## Sc2MoB6 (No. 191)
PET-OMAD-S (machine-learned potential) results
atomic volume: 9.2 Å3/atom

## YGeS (No. 129)
AM05+U results
atomic volume: 20.2 Å3/atom

## Ge7Si3 (R3m), +2.4% biaxial strain in the (11-20) plane
Tersoff (force field) results
atomic volume: 22.6 Å3/atom

## Ba4Zn2Bi3P (No. 8)
PBEsol results
atomic volume: 34.2 Å3/atom

## HgTe (No. 216)
N12-SX results
atomic volume: 35.5 Å3/atom
lab value: volume 34.01 Å³/atom (diffraction)

## FeMn3B2 (No. 42), biaxial ε_∥ = +1%, (001) plane
PET-OMat-S (machine-learned potential) results
atomic volume: 8.9 Å3/atom

## SnGe2SiO8 (No. 81)
HISS results
atomic volume: 17.6 Å3/atom

## CsSbCl6 (No. 148), biaxial ε_∥ = -2.4%, (0001) plane
mBEEF results
atomic volume: 30.9 Å3/atom

## MAX-phase Ta2GaC
WC results
atomic volume: 14.1 Å3/atom

## Heusler YAg2In
PBEsol results
atomic volume: 20.3 Å3/atom
lab value: volume 20.66 Å³/atom (diffraction)

## InGaO2 (No. 166)
r²SCAN results
atomic volume: 12.6 Å3/atom

## In2GaAlSbAs3 (No. 1)
PET-OMat-S+D3(BJ) (machine-learned potential) results
atomic volume: 27.0 Å3/atom